Simulation summary

Measurements on C40H60N2O6 (P-1) find an optical gap of 1.91 eV (film, optical absorption).
Q: What does N12-SX give for C<sub>40</sub>H<sub>60</sub>N<sub>2</sub>O<sub>6</sub> [P-1, No. 2] (P = 1 GPa)?
A: The computed direct band gap is 1.716 eV.

Q: What does SCAN give for HgCd2SnS4 [Cmmm] (remark: doubtful: it includes the strain energy of another functional's geometry)?
A: The E<sub>form</sub> is -0.44 eV/atom.

Task: estimate the optPBE-vdW result for Mo<sub>4</sub>Ni<sub>3</sub>Rh<sub>3</sub> [P3m1, No. 156].
Answer: net magnetic moment μ 0.05 Bohr magnetons per atom

Q: What does r2SCAN+D3(BJ) give for C<sub>4</sub>Cl<sub>4</sub>S<sub>3</sub> [P-1, No. 2] (P = 4.5 GPa)?
A: The average electron effective mass is 1.23 m_e.